With r2SCAN+rVV10, we obtain for C4 Co1 La3 [C2/m] a ρ of 6.46 g/cm3, an E_hull (compound itself excluded from the hull) of -18 meV atom⁻¹, a cohesive energy (E_coh) of 6.39 eV per atom and a DOS at EF of 0.18 per eV per atom. With r2SCAN+rVV10, we obtain for Cd1 F1 H1 O1 [Pnma] a bulk elastic modulus of 59 GPa. With r2SCAN+U, we obtain for Ca2 Cr1 Mg1 O6 [P21/c] a formation energy from the elements of -2.59 eV per atom. Calculations on Ba1 Ca1 O10 Si4 [P4/ncc] with r2SCAN meta-GGA yield a magnetic moment of 0.00 Bohr magnetons per atom. With r2SCAN meta-GGA, we obtain for Han purple (BaCuSi2O6) [I4/mmm] an atomic volume of 13.9 A^3/atom. As measured, BaCuSi2O6 (I41/acd) has a volume of 14.07 Å³/atom (293 K, diffraction). Calculations on Ge1 Sc1 Te3 [P21/m] with r2SCAN+rVV10 yield a modulus of elasticity in shear of 10 GPa and an E of 28 GPa. Calculations on Sn1 Te1 [Cmcm] with r2SCAN+rVV10 yield a magnetic moment of 0.00 Bohr magnetons per atom. With r2SCAN+U, we obtain for K3 O5 W1 [Pnma] a ρ of 3.56 g/cm3 and an E_hull (compound itself excluded from the hull) of 80 meV atom⁻¹. Calculations on β-CrPO4 [Cmcm] with r2SCAN meta-GGA yield a ρ of 3.95 g/cm3, an E_hull (compound itself excluded from the hull) of -31 meV atom⁻¹ and a cohesive energy (E_coh) of 5.46 eV per atom. With r2SCAN meta-GGA, we obtain for La3 Si2 [P4/mbm] a modulus of elasticity in shear of 32 GPa and an E of 81 GPa. With r2SCAN meta-GGA, we obtain for Mn1 Os2 Ti1 [Fm-3m] a computed E_gap of 0.00 eV. With r2SCAN, initial state alone, we obtain for orthorhombic SrHfO3 [Pnma] (element: O) an average O 1s binding energy in the initial-state approximation of 525.92 eV and a maximum O 1s BE difference between sites (initial-state estimate) of 0.02 eV.